Calculations on Mg₂CdZn₃O₆ in P3m1 ((101̄0) in-plane biaxial strain of +1.6%, no out-of-plane cell relaxation) with MACE-MPA-0 (machine-learned potential) yield an energy relative to the unstrained structure of 5.887 meV per atom and a direction-averaged in-plane stress σip (positive for tension) of 5.368 GPa. With hybrid DFT (HSE06), we obtain for NaRbZnS₂ in P3m1 (remark: doubtful) a harmonic mean of the directional hole effective masses of 1.409 m_0. With DFT (PBEsol), we obtain for LiBr₂ in P1̄ a cell volume per atom of 28 Å³/atom. Measurements on ZnSe (F-43m) find a volume of 22.55 Å³/atom (diffraction). With MACE-MPA-0 (machine-learned potential), we obtain for ZnSe in I4/m a cell volume per atom of 28 Å³/atom. In the lab, CuAl0.5Ga0.5O2 (alloy, R-3m) shows a band gap of 2.84 eV (optical absorption). With hybrid DFT (HSE06), we obtain for Cu₂GaAlO₄ in P3̄m1 a calculated electronic band gap of 2.9 eV. Calculations on Al₃PAs₂ in I4̄m2 (ε_biax = +0.8% in the (110) plane) with DFT (PBEsol) yield a calculated electronic band gap of 1.2 eV. With hybrid DFT (HSE06), we obtain for Tl₂ThSnS₄ in P2/m a calculated electronic band gap of 1.4 eV. Calculations on RuIr₂Si₂ in P3̄m1 with DFT (LDA) yield a ΔHf of -0.5 eV atom⁻¹.